Calculated properties

1. CdCr2Te4 in Fd-3m, No. 227: r²SCANh average volume per atom 28 Å³ per atom
2. Ba7O4I6 in Cm, No. 8: r²SCAN+rVV10 average volume per atom 35 Å³ per atom
3. CsF3 in I-42d, No. 122, without spin polarization: DFT (r2SCAN) average volume per atom 27 Å³ per atom
4. TlF3 in Pnma, No. 62: DFT (r2SCAN) average volume per atom 13 Å³ per atom [experiment: volume 12.25 Å³/atom (diffraction)]
5. ScRu4Si3 in Im-3m, No. 229: DFT (r2SCAN) average volume per atom 13 Å³ per atom
6. SnBr2 in P-3m1, No. 164: r²SCAN+rVV10 average volume per atom 34 Å³ per atom
7. EuPd2Sb in Fm-3m, No. 225: DFT (r2SCAN) average volume per atom 20 Å³ per atom
8. kalsilite (KAlSiO4) in P6_3, No. 173: hybrid DFT (HSE06) average volume per atom 15 Å³ per atom [experiment: volume 14.32 Å³/atom (diffraction)]
9. MnCrS2 in C2/m, No. 12: DFT (r2SCAN) average volume per atom 17 Å³ per atom
10. chalcopyrite CuGaS2 in I-42d: HSEsol average volume per atom 18 Å³ per atom [experiment: volume 18.72 Å³/atom (diffraction)]
11. KNaCdO2 in C2/c, No. 15: DFT (r2SCAN) average volume per atom 17 Å³ per atom
12. TlP6Cl in Cm, No. 8: r²SCAN+rVV10 average volume per atom 23 Å³ per atom
13. RbClO3 in R3m: r²SCAN0 average volume per atom 17 Å³ per atom [experiment: volume 17.51 Å³/atom (diffraction)]
14. AuInP2 in C222_1, No. 20: DFT (r2SCAN) average volume per atom 28 Å³ per atom
15. K2SO4 in Cmc2_1, No. 36: DFT (PBE) average volume per atom 18 Å³ per atom [experiment: K2SO4 (Pnma): volume 15.50 Å³/atom (diffraction)]
16. NaScS2 in R-3m, No. 166: r²SCAN+rVV10 average volume per atom 20 Å³ per atom
17. NaLaCr2O8 in I-4, No. 82: DFT (r2SCAN) average volume per atom 13 Å³ per atom
18. YNiP in Pnma, No. 62: DFT (PBE) average volume per atom 16 Å³ per atom
19. CsGaH4 in Pnma: DFT (r2SCAN) average volume per atom 19 Å³ per atom
20. BaSiN2 in C2/c: hybrid DFT (HSE06) average volume per atom 16 Å³ per atom [experiment: BaSiN2 (Cmce): volume 15.09 Å³/atom (150 K, diffraction)]
21. Mn3Ni2Sb2 in P-4m2, No. 115: DFT (r2SCAN) average volume per atom 16 Å³ per atom
22. RbCo2F7 in Amm2, No. 38: r²SCAN+U average volume per atom 15 Å³ per atom
23. Tl5Te3 in I4/mcm, No. 140: r²SCAN+rVV10 average volume per atom 32 Å³ per atom [experiment: volume 31.44 Å³/atom (diffraction)]
24. Na2CO3 in P-1, No. 2: DFT (PBE) average volume per atom 12 Å³ per atom [experiment: Na2CO3 (C2/m): volume 11.39 Å³/atom (110 K, diffraction)]
25. PbCl4 in C2/c, No. 15: DFT (PBE) average volume per atom 44 Å³ per atom
26. RbTaMoO6 in Ima2, No. 46: DFT (r2SCAN) average volume per atom 16 Å³ per atom
27. TaVC2 in P63/mmc: DFT (r2SCAN) average volume per atom 10 Å³ per atom
28. SrCaCuO3 in Imm2, No. 44: DFT (r2SCAN) average volume per atom 13 Å³ per atom
29. CsPbBi in Imm2: DFT (r2SCAN) average volume per atom 44 Å³ per atom
30. Cs3Pd2Pb10 in Amm2, No. 38: r²SCAN+rVV10 average volume per atom 44 Å³ per atom
31. Ca13Ni2Sn2 in Immm, No. 71: DFT (r2SCAN) average volume per atom 33 Å³ per atom
32. LiPb2GdS4 in I4/mmm: DFT (r2SCAN) average volume per atom 24 Å³ per atom